Simulation summary

compound	symmetry	system	functional	remark	result	experiment
intermetallic CoPd5	R32	at 3 GPa	rSCAN	-	density of states within about 0.2 eV of the Fermi level 1.087 states/eV per atom; spin polarisation near the Fermi level -72.86 %; largest spin moment on one atom 2.381 μB	-
thallium palladium oxide Tl2PdO2	Immm	-	MACE-MPA-0 (machine-learned potential)	-	lowest optical phonon at the zone centre (negative if imaginary) -62.50 cm⁻¹	-
hcp argon	P6_3/mmc	-	r²SCAN+D3(BJ)	doubtful	hole mass (harmonic mean over directions) 3.015 m_e	-
strontium copper germanide SrCuGe3	I4mm	on the lattice of SrPdGe3	r²SCAN	-	density of states within about 0.2 eV of the Fermi level 0.221 states/eV per atom	-
CdV2O6 (cadmium metavanadate)	P-31m	-	PBEsol	-	calculated band gap 1.46 eV	-
calcium magnesium molybdenum oxide Ca3MgMo4O16	C2	-	PET-MAD-S 1.6 (machine-learned potential)	-	volume 12.2 Å³/atom	-
intermetallic CrPd6In	P4/mmm	-	CHGNet 0.3.0 (machine-learned potential)	-	volume 15.7 Å³/atom	-
cubic BaFeO3	Pm-3m	-1.2% uniaxial strain along [111]	SCAN	-	magnetic moment 0.80 μB/atom	unstrained BaFeO3 (cubic perovskite, Pm-3m): saturation moment per atom 0.7 μB (powder, in a saturating field, magnetisation)
HfTi2PdNi3P4	Pm	at 6 GPa	r²SCAN	-	density of states within about 0.4 eV of the Fermi level 0.324 states/eV per atom	-
intermetallic Hf3TaCu4	P4/mmm	-	PBEsol	-	density 12.73 g/cm³; mean distance to the nearest neighbour 2.725 Å; lattice constant a 3.179 Å; mean distance from the Cu site to its first shell of neighbours 2.848 Å	-
intermetallic Zr3Pt2Ni	P2_1/m	-	HSE06	-	calculated band gap 0.00 eV	-
Hf5Si3	P63/mcm	on the lattice of Ti5Si3	mBEEF	-	density of states within about 0.4 eV of the Fermi level 0.370 states/eV per atom	-